Crystal  Space group  experiment  Theory  Computed energy band gap [eV]
Sr2HgUO6  R-3m  -  HSE06  3.6
Zr3GeO7  R3m  -  HSE06  4.0
SrLuCu₂Sb₂  P-3m1, no. 164  -  r2SCAN  0.0
RbAgSe  Pnma, no. 62  -  r²SCAN+rVV10  2.2
AcTh₂  I4/mmm, no. 139  -  PBEsol  0.0
NaAsSe₂  C2/c, no. 15  NaAsSe2 (gamma, monoclinic Pc): band gap 1.87 eV (powder, 300 K, diffuse reflectance)  HSE06  1.7
Tl₃TaSe₄  I-43m, no. 217  -  DD-r²SCANH with spin-orbit coupling  2.7
YNbB₄  Immm, no. 71  -  r2SCAN  0.0